Formula, Space group, System, measured, Functional, Remark, top zone-centre optical mode [cm⁻¹]
Ga2SiTe, P3m1, (0001) in-plane biaxial strain of +2%, -, PET-OMat-S+D3(BJ) (machine-learned potential), without LO-TO splitting, 344
HfSiGe2, P-4m2, -, -, PBE, without LO-TO splitting, 318
LiCu3Al4O8, C2, -, -, rigid-ion Morse (force field), without LO-TO splitting, 890
WO3, Pm-3m, +0.8% uniaxial strain along [001], -, WC, without LO-TO splitting, 600
wurtzite LiBr, P63mc, -, "LiBr (Fm-3m): highest zone-centre phonon 170 cm⁻¹ (film, far-infrared transmission)", PET-MAD-S 1.6 (machine-learned potential), without LO-TO splitting, 338
AgO4I, I-42m, (001) in-plane biaxial strain of +2%, -, PBE+D3(BJ), without LO-TO splitting, 762
Tl3BrI2, P4/mmm, -, -, LDA, without LO-TO splitting, 104
InAl2Sb3, I-4m2, constrained to the GaAl2Sb3 lattice, -, PBEsol, without LO-TO splitting, 342
Co2PdNi, Cmmm, -, -, EAM (force field), without LO-TO splitting, 292
wurtzite GaN, P63mc, -1% biaxial strain in the (0001) plane, "unstrained GaN (P63mc): highest zone-centre phonon 692 cm⁻¹ (300 K, inelastic x-ray scattering)", PET-MAD-S 1.6 (machine-learned potential), without LO-TO splitting, 690
half-Heusler HfNiSn, -, "ε_[111] = -3%, uniaxial", -, PBE, without LO-TO splitting, 241
V4Al2CO, P-3m1, -, -, MACE-MPA-0 (machine-learned potential), without LO-TO splitting, 555
SrTiO3, Imma, (001) in-plane biaxial strain of -2.4%, "unstrained SrTiO3 (cubic perovskite, Pm-3m): highest zone-centre phonon 546 cm⁻¹ (earlier experimental reports)", PBE, without LO-TO splitting, 822
VWCN, R3m, -, -, PET-OMAD-S (machine-learned potential), without LO-TO splitting, 753
ScInN2, R-3m, +1% biaxial strain in the (10-10) plane, -, PBEsol, without LO-TO splitting, 571
YbC6, P63/mmc, (0001) in-plane biaxial strain of -1.5%, "unstrained YbC6 (stage-1 graphite intercalation compound, P63/mmc): highest zone-centre phonon 1515 cm⁻¹ (300 K, micro-Raman)", PBEsol, without LO-TO splitting, 1584
InAlSb2, R3m, (0001) in-plane biaxial strain of -0.75%, -, MACE-MPA-0 (machine-learned potential), without LO-TO splitting, 292
HfZr2MoO8, P-4m2, -, -, SevenNet-0 (machine-learned potential), without LO-TO splitting, 621
antiperovskite Sc3InN, -, -, -, PBEsol, without LO-TO splitting, 488
4H-Ge, -, (0001) in-plane biaxial strain of -1%, "unstrained Ge (diamond, Fd-3m): highest zone-centre phonon 300.7 cm⁻¹ (single crystal, 298 K, Raman scattering)", PW91, without LO-TO splitting, 281
La2O2Se, P-3m1, (0001) in-plane biaxial strain of -2%, -, PBE, without LO-TO splitting, 372
NaGa2, I4/mmm, -, -, PBEsol, without LO-TO splitting, 178
Pb2SSe, P4/nmm, -, -, r2SCAN+rVV10, without LO-TO splitting, 185
LiSrHfBiO6, F-43m, -, -, PET-OMAD-S+D3(BJ) (machine-learned potential), without LO-TO splitting, 837